DFT results

When GeSiC2 (R3m) (+1% [0001] uniaxial strain) is calculated with PBEsol, the frequency of the lowest Γ-point optical mode (negative values denote imaginary frequencies) is 166.2 cm^-1, the average κL at 300 K is 180.8 W/m-K, the κL (⊥ c, 300 K) is 206.8 W/m-K, the κL along the c axis at 300 K is 128.7 W/m-K and the orientation-averaged phonon thermal conductivity at 300 K for isotopically pure material is 229.5 W/m-K.
We ran PBEsol on tin(IV) oxide (SnO2) (I-4) and found that its frequency of the lowest Γ-point optical mode (negative values denote imaginary frequencies) is 32.14 cm^-1.
We ran r2SCAN on BaSrPb2Sb2O (Imm2) and found that its me* is 0.26 m₀.
When BaMgHfSe4 (P4/nbm) is calculated with PET-OMAD-S+D3(BJ) (machine-learned potential), the C44 is 5.23 GPa, the ν (Hill average) is 0.325, the longitudinal wave speed cL in a polycrystal is 2.847 km s⁻¹, the isotropic aggregate VS is 1.449 km s⁻¹ and the Debye temperature from elastic wave velocities is 157.0 K.
When InGaBi2S2 (Cm) is calculated with LDA (remark: without LO-TO splitting), the highest Γ-point phonon frequency is 287 cm^-1.
When Ga3AlN3P (R3m) ((0001)-plane biaxial strain: +2%, cell clamped out of plane) is calculated with MACE-MPA-0 (machine-learned potential), the elastic strain energy is 8.720 meV per atom and the average of the two in-plane principal stresses (tension taken as positive) is 4.976 GPa.
We ran PBEsol on Ca2Sb2O7 (C2/m) and found that its calculated direct band gap is 2.610 eV.
When K2NaH2F (Cm) is calculated with r2SCAN+D3(BJ), the harmonic average of the effective mass of holes over crystal directions is 4.212 m₀.
We ran vdW-DF2 on RhPd (R-3m) and found that its cell volume per atom is 16.1 Å³ per atom.
When LaScNi2Sn2 (P-3m1) is calculated with MACE-MPA-0 (machine-learned potential), the B0 is 84 GPa.
When 2H-stannic sulfide (P-3m1) (+1.5% shear, axes [0001] and [11-20]) is calculated with HSE06+D3, the ⟨dNN⟩ is 2.556 angstrom, the smallest first-neighbour distance of tin is 2.556 angstrom and the longest Sn–X distance (X = first-shell neighbor) is 2.559 angstrom.
We ran PBEsol on W2VSi2Ge (Cmmm) (same cell size and shape as Ti2VSi2Ge) and found that its N(E) within ~0.2 eV of EF is 0.662 states/eV per atom, its orientationally averaged unscreened plasma frequency is 6.671 eV and its ⟨ρλ⟩ (orientational average) is 6.997 10⁻¹⁶ Ω m².
We ran HSE06 on MgAl3O (Pm-3m) and found that its cell volume per atom is 16.1 Å³ per atom.
When VMn2Cd (Cmmm) is calculated with r2SCAN (remark: doubtful), the density ρ is 7.084 g/cm3, the ⟨dNN⟩ is 2.695 angstrom and the mean separation ⟨d⟩ between cadmium and its 14 closest neighbors is 3.004 angstrom.
When zinc tin diphosphide (ZnSnP2) (R3m) (same cell size and shape as ZnSnAs2) is calculated with r2SCAN (remark: without LO-TO splitting), the highest Γ-point phonon frequency is 307 cm^-1.
We ran r2SCAN+SOC on MgAuZn2Se4 (I-42m) and found that its formation enthalpy is -0.67 eV/atom.
We ran r2SCAN on Cd4Zn3S5Te2 (R3m) (at a pressure of 1.5 GPa) and found that its frequency of the lowest Γ-point optical mode (negative values denote imaginary frequencies) is 15.34 cm^-1.
We ran LDA on PtZr2S3Se3 (P3m1) and found that its formation enthalpy is -1.17 eV/atom.
We ran WC on Sn3C2Si3 (P3m1) and found that its N(E) within ~0.2 eV of EF is 0.324 states/eV per atom.
When Ag3NbS2TeSe (Cm) ((001) in-plane biaxial strain of +1%) is calculated with r2SCAN+D3(BJ)-ATM, the one-third of the trace of the high-frequency dielectric tensor is 5.335 and the zero-frequency electronic refractive index (directional average) is 2.310.
Measurements on unstrained KSrCO3F (P-6m2) find an optical gap of 6.36 eV (single crystal, UV transmission cut-off wavelength). We ran r2SCAN on KSrCO3F (P-6m2) (-3% biaxial strain in the (0001) plane) and found that its calculated band gap is 4.78 eV.
We ran PBEsol on GaAl2As2Sb (I-4m2) (at a pressure of 6 GPa) (remark: without LO-TO splitting) and found that its highest Γ-point phonon frequency is 395 cm^-1.
Measurements on unstrained InP (zincblende, F-43m) find a band gap of 1.34 eV (300 K, direct). We ran HSE06 on zinc-blende indium monophosphide (F-43m) (+5.4% shear, axes [001] and [110]) and found that its calculated band gap is 1.15 eV.
We ran HSE06 on TiCoSi (P4/nmm) and found that its cell volume per atom is 13.0 Å³ per atom.
As measured, unstrained Cu2CdSnS4 (tetragonal, I-42m) has a band gap of 1.38 eV. When stannite Cu2CdSnS4 (I-42m) (+1.2% uniaxial strain along [001]) is calculated with PBE0, the calculated band gap is 1.89 eV.
When Sc3AsS2Se4 (Cm) (+1.5% uniaxial strain along [010]) is calculated with MACE-MPA-0+D3(BJ) (machine-learned potential) (remark: without LO-TO splitting), the highest Γ-point phonon frequency is 299 cm^-1.
We ran PBEsol on Ta2HfB6 (P6/mmm) (same cell size and shape as Ta2NbB6) and found that its bulk resistivity at room temperature is 6.5 μΩ·cm.
When Hf2GaN (R3m) (at 2.5 GPa) is calculated with PBEsol, the N(E) within ~0.2 eV of EF is 0.333 states/eV per atom, the average band velocity magnitude at EF is 5.247 10⁵ m/s, the orientationally averaged unscreened plasma frequency is 4.246 eV, the basal-plane Drude plasma energy ħω_p is 4.657 eV, the Drude plasma frequency for light polarized along c is 3.275 eV and the ⟨ρλ⟩ (orientational average) is 15.91 10⁻¹⁶ Ω m².
When GaB2As3 (P3m1) (same cell size and shape as GaB2P3) is calculated with LDA, the calculated band gap is 0.00 eV.
We ran r2SCAN on Hf5AlN4 (I4/m) (at a pressure of 6 GPa) and found that its N(E) within ~0.2 eV of EF is 0.291 states/eV per atom.
We ran PBEsol on NiAgTe (F-43m) and found that its Debye temperature from elastic wave velocities is 197.4 K.
We ran r2SCAN on MgTiTa (P4/nmm) and found that its cell volume per atom is 19.2 Å³ per atom.